Calculated properties

Crystal & Space group & Case & Method & Remark & Result & expt. \\
\hline
CrKNaO$_{4}$ & Imma, #74 & - & r2SCAN+U & - & net spin moment 0.00 μB/atom & - \\
Cd$_{2}$Mn$_{3}$O$_{8}$ & C2/m, #12 & transition: Curie & r2SCAN+U fit to orders, mean field & - & mean-field Curie temperature from energy mapping 96 K & - \\
K$_{2}$P$_{2}$Th & P$\bar{3}$m1, #164 & - & r2SCAN+rVV10 & - & calculated bandgap energy 1.42 eV & - \\
GdPd6Bi & Fm-3m & - & DFT-PBE & - & net spin moment 0.88 μB/atom & - \\
BiBr$_{2}$Pt$_{2}$Te & Pmmm, #47 & - & r2SCAN+rVV10 & - & net spin moment 0.00 μB/atom & - \\
Lu$_{2}$O$_{5}$PtSr & P4/mbm, #127 & - & r2SCAN+rVV10 & - & frequency of the lowest-lying optic mode at the zone centre -19 cm^-1; highest zone-centre vibrational wavenumber excluding the longitudinal-optical (LO) shift 789 cm^-1 & - \\
ILa$_{5}$Pb$_{3}$ & P6$_{3}$/mcm, #193 & - & r2SCAN+rVV10 & - & mass density 8.04 g cm⁻³; energy above the convex hull of competing phases -27 meV atom⁻¹; atomization energy per atom 4.51 eV per atom; N(E$_{F}$) 0.43 per eV per atom & - \\
Li11Mn5SbO18 & Cc & - & r2SCAN+U & the magnetic order is undecided & maximum magnetic moment on an individual atom 2.63 μ_B; μ_0M_s 0.57 T & - \\
As$_{3}$CaRh$_{4}$ & P4/mmm, #123 & - & DFT (r2SCAN) & - & mass density 8.32 g cm⁻³; atomization energy per atom 4.80 eV per atom; N(E$_{F}$) 0.40 per eV per atom & - \\
potassium calcium bromide & Cmcm, #63 & - & r2SCAN+rVV10 & - & atomic volume 31.4 A^3/atom & - \\
B$_{2}$MoRh$_{2}$ & Cc, #9 & - & DFT (r2SCAN) & - & net spin moment 0.00 μB/atom & - \\
O$_{7}$Pb$_{2}$Sr$_{3}$ & Cmc2$_{1}$, #36 & - & DD-r2SCANH with spin-orbit coupling & - & calculated bandgap energy 2.56 eV & - \\
BrIrSe & R$\bar{3}$, #148 & - & r2SCAN+rVV10 & - & net spin moment 0.00 μB/atom & - \\
lithium hexafluoromanganate(IV) & I$\bar{4}$2d, #122 & - & DFT (r2SCAN) & the magnetic order is undecided & maximum magnetic moment on an individual atom 2.43 μ_B; μ_0M_s 0.22 T; FM stabilisation energy against the most favourable competing order 0.0 meV per magnetic atom & - \\
BCsNa$_{2}$Se$_{3}$ & Pmmn, #59 & - & r2SCAN+rVV10 & - & E$_{f}$ -1.01 eV per atom & - \\
Cu3S8 & R-3 & - & r2SCAN+rVV10 & - & E$_{f}$ -0.10 eV per atom & - \\
S$_{4}$SeSr$_{2}$V & P$\bar{1}$, #2 & - & r2SCAN+rVV10 & - & net spin moment 0.00 μB/atom & - \\
SBr2 & Aea2 & - & r2SCAN+D4 & - & net spin moment 0.00 μB/atom & - \\
Ba$_{2}$Be$_{2}$HfO$_{6}$ & Immm, #71 & - & DFT (r2SCAN) & - & mass density 6.90 g cm⁻³; energy above the convex hull of competing phases 52 meV atom⁻¹; atomization energy per atom 6.40 eV per atom & - \\
lithium nickel phosphate & Cmcm, #63 & element: Li & DFT (r2SCAN) & - & average Li binding energy 4.62 eV per atom; average potential vs. Li metal for complete Li removal 4.62 V; Li-induced volumetric strain with respect to the empty framework 12.0 %; ΔE vs. competing phases (all Li extracted) 57 meV atom⁻¹; average voltage for complete lithium deintercalation 4.62 V & - \\
europium(II) metasilicate & P2$_{1}$2$_{1}$2$_{1}$, #19 & - & DFT (r2SCAN) & - & rigidity modulus 35 GPa; Young's modulus of elasticity 88 GPa & - \\
CoLi$_{2}$O$_{3}$ & C2/m, #12 & j: 0.3, double counting: following, kelvin: 600 & PBEsol+DMFT at 600 K with J = 0.3 eV & - & minimum of the magnetic-ion character at the VBM and at the CBM (DMFT, 0 if gapless or if the gap is set by a wide band) 0.0 % & - \\
AsBaMn & P4/nmm, #129 & - & DFT (r2SCAN) & - & atomic volume 30.1 A^3/atom & - \\
AgNa$_{2}$O$_{4}$P & I$\bar{4}$2m, #121 & - & DFT (r2SCAN) & - & atomic volume 13.6 A^3/atom & - \\
EuIn$_{2}$ & P$\bar{6}$m2, #187 & - & DFT-PBE & - & E$_{f}$ -0.48 eV per atom & - \\
As$_{2}$P$_{2}$Te & P2$_{1}$2$_{1}$2$_{1}$, #19 & - & DFT (r2SCAN) & - & atomic volume 28.9 A^3/atom & - \\
N$_{2}$OS$_{3}$ & P1, #1 & - & r2SCAN+D4 & - & atomic volume 19.3 A^3/atom & - \\
Mn$_{2}$NaO$_{6}$Y & Pmc2$_{1}$, #26 & - & hybrid DFT (HSE06) & - & calculated bandgap energy 2.67 eV & - \\
NbVNi2Sn2 & P63/mmc & - & DFT (r2SCAN) & - & maximum magnetic moment on an individual atom 1.95 μ_B; μ_0M_s 0.26 T; magnitude of the spin polarization at the Fermi level 35 %; FM stabilisation energy against the most favourable competing order 72 meV per magnetic atom & - \\
hexagonal gallium telluride & P6$_{3}$/mmc, #194 & - & optB86b-vdW & - & atomic volume 30.8 A^3/atom & GaTe (C2/m): volume = 29.94 Å³/atom (diffraction) \\
Cr$_{2}$NbO$_{8}$Ti & Imm2, #44 & - & the learned potential PET-OMATPES, at its own relaxed structure and not DFT's & - & equilibrium volume predicted by a machine-learned interatomic potential 10.45 A^3/atom; formation energy ΔE$_{f}$ with structures relaxed and evaluated by a machine-learned interatomic potential -2.667 eV per atom; formation energy with respect to competing phases, with relaxations and energies from the same ML interatomic potential 29 meV atom⁻¹ & - \\
stannite CdCu$_{2}$SiTe$_{4}$ & I$\bar{4}$2m, #121 & - & HSEsol & - & net spin moment 0.00 μB/atom & - \\